Calculated properties

CuV2Se4 (Fd-3m) was studied in GGA-PBEsol (remark: not the ground state), where its density of states N(E) averaged over approximately E<sub>F</sub> ± 0.4 eV equals 0.762 states/eV per atom, its near-E<sub>F</sub> spin polarization equals 78.92 % and its maximum local spin moment equals 1.516 μ_B.
Within HSE06@PBE, Al2GaP3 (Cc) is found to have a computed direct band gap of 2.657 eV.
ordered Ba<sub>0.25</sub>Ca<sub>0.75</sub>O (C2/m) (-0.75% biaxial strain in the (010) plane) was studied in GGA-PBEsol, where its distance from barium to the furthest atom in its first coordination sphere equals 2.637 Å and its strain component in the direction normal to (010) equals 0.495 %.
Within SevenNet-l3i5+D3(BJ) (machine-learned potential), Se<sub>3</sub>Cl<sub>2</sub> (P2<sub>1</sub>/c) is found to have a lowest optical phonon frequency at Γ (imaginary shown as negative) of 24.50 1/cm.
Within GGA-PBE, HfZr2TiO8 (P-4m2) is found to have a computed direct band gap of 2.309 eV.
PbSi<sub>5</sub>N<sub>8</sub> (R-3m) (+3% biaxial strain in the (0001) plane) was studied in r2SCAN meta-GGA, where its mean atomic volume equals 9.8 Å³/atom.
Pb<sub>2</sub>ZrNbO<sub>6</sub> (Fm-3m) was studied in MACE-MPA-0 (machine-learned potential), where its formation enthalpy equals -2.31 eV atom⁻¹.
CeRu2Si2 (I4/mmm) (-1% biaxial strain in the (001) plane) was studied in GGA-PBE, where its E<sub>strained</sub> − E<sub>unstrained</sub> equals 3.393 meV per atom and its mean in-plane stress σ<sub>∥</sub> (positive = tensile) equals -2.913 GPa.
Within r2SCAN meta-GGA, PdPtGeSi (Pm) is found to have a mean atomic volume of 15.6 Å³/atom.
Within PET-OMat-S (machine-learned potential), Hg<sub>4</sub>S<sub>2</sub>SeTe (P3m1) is found to have a formation enthalpy of -0.12 eV atom⁻¹.
GaAlN2 (P3m1) (+3.6% uniaxial strain along [1-100], other dimensions held) was studied in GGA-PBE, where its mean NN distance equals 1.941 Å, its minimum first-shell distance around N equals 1.919 Å and its distance from nitrogen to the furthest atom in its first coordination sphere equals 2.001 Å.
PdSnSb<sub>2</sub> (R3m) (+1.5% shear strain between [11-20] and [1-100]) was studied in GGA-PBEsol, where its density of states N(E) averaged over approximately E<sub>F</sub> ± 0.2 eV equals 0.406 states/eV per atom, its average Fermi velocity equals 7.068 10⁵ m/s, its E<sub>strained</sub> − E<sub>unstrained</sub> equals 0.182 meV per atom and its σ<sub>shear</sub> equals 0.135 GPa.
ordered AlP<sub>0.5</sub>As<sub>0.5</sub> (Pm) was studied in GGA-PBE, where its harmonic mean of the directional hole effective masses equals 0.286 mₑ, its Voigt–Reuss–Hill shear modulus equals 43.31 GPa, its modulus of elasticity (Hill average) equals 108.9 GPa, its isotropic Poisson ratio (VRH) equals 0.257 and its empirical Vickers hardness estimate equals 6.540 GPa.
Within DFT-LDA, rhombohedral BaTiO<sub>3</sub> (R3m) (+0.8% biaxial strain in the (0001) plane) is found to have a computed E<sub>g</sub> of 2.05 eV. In experiments on BaTiO3 (P4mm), the band gap is 3.3 eV (n-type).
Within optB86b-vdW, GeSi<sub>2</sub> (C2/m) (+2.4% uniaxial strain along [100]) is found to have a computed direct band gap of 0.948 eV.
Within GGA-PBEsol, C15 ZrZn2 (Fd-3m) (at 5 GPa) (remark: without LO-TO splitting) is found to have a highest-frequency Γ mode without LO–TO splitting of 296 1/cm.
SnCd3S4 (Cmmm) was studied in SCAN, where its computed E<sub>g</sub> equals 0.00 eV.
NaHgAs<sub>3</sub>O<sub>6</sub> (R3) was studied in GGA-PBEsol (remark: without LO-TO splitting), where its highest-frequency Γ mode without LO–TO splitting equals 821 1/cm.
Ga2In2PSb3 (R3m) was studied in MACE-MPA-0 (machine-learned potential), where its bulk modulus K equals 46 GPa.
Within GGA-PBE, YSc<sub>2</sub>In<sub>2</sub>N<sub>5</sub> (Imm2) (-0.8% biaxial strain in the (001) plane) is found to have a mean atomic volume of 12.8 Å³/atom.
Pb<sub>2</sub>HfZrO<sub>6</sub> (P4/mmm) (at 2 GPa) was studied in GGA-PBEsol, where its ΔV/V equals -1.105 %.
Within LAK, ordered TiSe<sub>0.5</sub>S<sub>0.5</sub> (Imm2) (remark: doubtful: it includes the strain energy of another functional's geometry) is found to have a formation enthalpy of -1.28 eV atom⁻¹.
WMoS<sub>3</sub>Se (P3m1) (at 1 GPa) was studied in PBE0@PBE, where its computed E<sub>g</sub> equals 1.78 eV.
CdCrSe2 (R3m) (-2% uniaxial strain along [11-20]) was studied in SevenNet-0 (machine-learned potential), where its mean atomic volume equals 27.0 Å³/atom.
Within HSE06 hybrid DFT, ordered In<sub>0.25</sub>Al<sub>0.75</sub>As (Cm) (-1% uniaxial strain along [001]) is found to have a computed E<sub>g</sub> of 2.00 eV.
Within DFT-LDA, K<sub>3</sub>As (P6<sub>3</sub>/mmc) is found to have a calculated density of 2.341 g/cm3, a mean NN distance of 3.272 Å, an a of 5.626 Å, a lattice parameter c of 9.952 Å and a mean bond length between the As site and its 5 nearest neighbours of 3.267 Å. Experiment gives it a density of 2.14 g/cm³ and a = 5.794 Å (Na3As type).
Within GGA-PBE, L10 CoPt (P4/mmm) (spins ferromagnetic) is found to have a mean atomic volume of 13.5 Å³/atom. Experiment gives CoPt (P4/mmm) a volume of 13.34 Å³/atom (diffraction).
A two-dimensional structure of HfVSe<sub>4</sub> (-1% uniaxial strain along a shortest lattice vector) was studied in GGA-PBE, where its density of states N(E) averaged over approximately E<sub>F</sub> ± 0.2 eV equals 0.384 states/eV per atom, its near-E<sub>F</sub> spin polarization equals 73.45 % and its maximum local spin moment equals 1.513 μ_B.
Within PBE+D3(BJ), Ga2Al2B3As7 (I-4m2) (at 10 GPa) is found to have a computed E<sub>g</sub> of 0.43 eV.
Within r2SCAN meta-GGA, In (Cmce) is found to have a density of states N(E) averaged over approximately E<sub>F</sub> ± 0.4 eV of 0.262 states/eV per atom and a highest zone-center phonon frequency of the computed cell of 161.7 1/cm.
Within GFN1-xTB (tight binding), Ga5AlN6 (P31m) is found to have a mean atomic volume of 12.8 Å³/atom.
Within HSE06@PBE, HfO2 (P42/nmc) (at 8 GPa) is found to have a computed E<sub>g</sub> of 6.39 eV. When HfO2 (monoclinic, P21/c) at ambient pressure is measured, the band gap is 5.7 eV.